DFT (r2SCAN) run on Y3PdZn2 (P4/mmm), neutral N interstitial, 24-atom cell finished: largest shift of a host atom = 0.249 Å
DFT (r2SCAN) run on monoclinic SrMgAu2Ge2 (C2/m), substitutional In on the Au site (InAu), site fraction 1/8 finished: lattice constant a = 7.643 Å, lattice constant b = 4.442 Å, lattice constant c = 7.715 Å, mean distance from the doped site to its 7 nearest neighbours = 2.909 Å, change in volume per atom = 3.034 %
r2SCAN+D3(BJ)-ATM run on rhombohedral NaSr3TaO6 (R-3c), neutral Sr vacancy (VSr), vs. pure elements, 44 atoms/cell finished: formation energy = 9.50 eV
DFT (LDA) run on YZr11 (P6/mmm), neutral Zr vacancy (next to 12 Zr), 36-atom cell, Zr-rich (remark: doubtful: it includes the strain energy of another functional's geometry) finished: formation energy = 1.69 eV
MS-B86bl run on monoclinic In3Ga3N2As4 (Cm), neutral As vacancy (VAs) (site 3 of 3), 36 atoms per supercell finished: calculated gap between filled and empty levels = 0.000 eV
DFT (r2SCAN) run on TaWS3Se (P1) finished: density of states within about 0.4 eV of the Fermi level = 0.413 states/eV per atom
r2SCAN+rVV10 run on W4STe7 (P1), Ta substituting for W (site 1 of 4), 1 in 8 finished: substitution energy = -0.99 eV
DFT (r2SCAN) run on tetragonal HfPt6Ga (P4/mmm), neutral Hf vacancy (VHf), vs. pure elements, 32 atoms/cell finished: formation energy = 5.45 eV
hybrid DFT (HSE06) run on tetragonal ScRuCoP2 (100) (I-4m2), film 7.6 angstroms in thickness finished: density of states within about 0.2 eV of the Fermi level = 0.390 states/eV per atom
r2SCAN+rVV10 run on Sr2NiO3Cl (P4/nmm), (100) surface, 7.6 Å film finished: largest spin moment on one atom = 0.955 μB
PBEsol+DMFT run on cubic CrCo7 (Fm-3m) finished: largest lasting moment of a d shell in the paramagnet = 1.064 μB, largest instantaneous moment of a d shell = 2.411 μB
DFT (r2SCAN) run on tetragonal TaWGe2Si2 (110) (P4/mmm), film 4.6 angstroms in thickness finished: work function = 4.48 eV
r2SCAN+D3(BJ)-ATM run on orthorhombic YAgHfS4 (Imma) finished: calculated widest gap near the Fermi level = 1.072 eV, calculated gap between filled and empty levels = 1.072 eV
hybrid DFT (HSE06) run on tetragonal CdZnGe2As4 (I-4) finished: formation energy = -0.20 eV per atom
hybrid DFT (HSE06) run on trigonal BeZn2Se2Te (P3m1) finished: calculated smallest direct gap = 2.321 eV
DFT (r2SCAN) run on hexagonal Co5Al (P-62m), neutral Co vacancy (VCo) (next to 2 Al and 10 Co), 36-site supercell, μ_Al at the Al-rich limit finished: formation energy = 1.54 eV
SevenNet-0 (machine-learned potential) run on monoclinic CoPd2Ni5 (C2/m) finished: volume = 12.3 Å³ per atom
DFT-PBEsol run on triclinic KCl3 (potassium trichloride) (P-1), (001) facet, film 15.2 angstroms in thickness finished: surface energy = 0.06 J/m²
DFT (r2SCAN) run on orthorhombic ordered Zr0.75Hf0.25O2 (Pmm2), substitutional N on the O site (NO) (site 1 of 6), 12.5% N doping finished: net spin moment of the cell = 0.999 μB
hybrid DFT (HSE06) run on FePt2Ni, slab model of the (100) surface, approximately 9 Å thick, with Mn on the outermost Fe sites finished: density of states within about 0.2 eV of the Fermi level = 0.310 states/eV per atom, spin polarisation near the Fermi level = -18.11 %, largest spin moment on one atom = 4.414 μB
r2SCAN+rVV10 run on monoclinic MnBiS2Br (C2/m), substitutional Cd on the Mn site (CdMn) (next to 4 Br and 2 S), site fraction 1/6 (remark: not the ground state) finished: net spin moment of the cell = 25 μB, largest spin moment on one atom = 4.530 μB
DFT (r2SCAN) run on orthorhombic WP2 (tungsten diphosphide) (Cmc2_1) finished: volume = 14.8 Å³ per atom; vs measured: volume = 14.64 Å³/atom (diffraction)
PET-MAD-S 1.6 (machine-learned potential) run on tetragonal Y2IrPd3Ga4 (P-4m2), substitutional Si on the Ga site (SiGa) (site 2 of 3), site fraction 1/12 finished: substitution energy = -0.05 eV
DFT (r2SCAN) run on rhombohedral CaLa2P (R-3m) finished: calculated band gap = 0.00 eV
hybrid DFT (HSE06) run on AgGeSiP3 (P1) finished: volume = 20.1 Å³ per atom
DFT (LDA) run on monoclinic Mg2GaAl2 (001) (P2/m), film 20.7 angstroms in thickness (remark: doubtful: it includes the strain energy of another functional's geometry) finished: surface energy = 1.06 J/m²
TASK run on half-Heusler HfPtPb (110), film 4.5 angstroms in thickness finished: calculated band gap = 0.38 eV
DFT (r2SCAN) run on orthorhombic HfNiP (010) (Pnma), film 7.3 angstroms in thickness finished: work function = 4.16 eV
DFT (r2SCAN) run on triclinic Zr2Cu2P3 (P-1), neutral native P interstitial (P_i), 28 atoms per supercell finished: largest shift of a host atom = 2.000 Å
hybrid DFT (HSE06) run on tetragonal NbAu4 (101) (I4/mmm), film 11.4 angstroms in thickness finished: work function = 4.75 eV
DFT-PBEsol run on orthorhombic ScTi3 (001) (Pmmn), film 15.7 angstroms in thickness finished: work function = 3.47 eV
DFT (r2SCAN) run on orthorhombic IrWO5 (Amm2), neutral O vacancy (VO) (next to 1 Ir and 1 W), 28 atoms per supercell finished: density of states within about 0.4 eV of the Fermi level = 0.297 states/eV per atom